DFT results

Formula  Space group  System  measured  Theory  Remark  Result
Ag2CaSrCl6  R3  -  -  DD-RSH-CAM  -  calculated lowest direct band-gap energy E_dir 6.150 eV
NaLiS (sodium lithium sulfide)  F-43m  -  -  PBEsol  -  E_f -1.14 eV per atom
Nb2NiSi2 (niobium nickel silicide)  P4/mbm  -  -  r2SCAN-L  -  E_f -0.49 eV per atom
L10 CoPt  P4/mmm  -1.2% uniaxial strain along [110]  unstrained CoPt (P4/mmm): volume 13.34 Å³/atom (diffraction)  PBEsol  -  volume 12.9 Å³/atom
AgAlSe2  P3m1  -  AgAlSe2 (chalcopyrite, I-42d): refractive index 2.47  r2SCAN  -  softest optical mode frequency at q = 0 (negative if unstable) 42.07 cm^-1; average ε∞ 8.164; mean long-wavelength refractive index 2.857
ordered In0.4Ga0.6N  I-4m2  -  In0.4Ga0.6N (alloy, P63mc): band gap 2.05 eV (film, optical transmission)  r2SCAN0  -  calculated lowest direct band-gap energy E_dir 2.541 eV
K2BaTa2O7 (potassium barium tantalum oxide)  I4/mmm  at 8 GPa  -  MACE-MPA-0 (machine-learned potential)  without LO-TO splitting  highest Γ-point phonon frequency 837 cm^-1
wolframite-type InVO4  P2/c  at 3 GPa  -  HSE06  -  calculated Eg 3.07 eV
Ga5AlAs4Sb2  P3m1  -  -  HSE06  doubtful: it includes the strain energy of another functional's geometry  E_f -0.37 eV per atom
ZnIn3AsS4  P1  -  -  PBEsol  -  volume 25.0 Å³/atom
BaRhAsO6  P312  -  -  HSE06  -  magnetization M 0.22 μB/atom
Ti6In2N  P-3m1  -  -  HSE06  -  electronic DOS in a window of about ±0.2 eV centered on the Fermi energy 0.816 states/eV per atom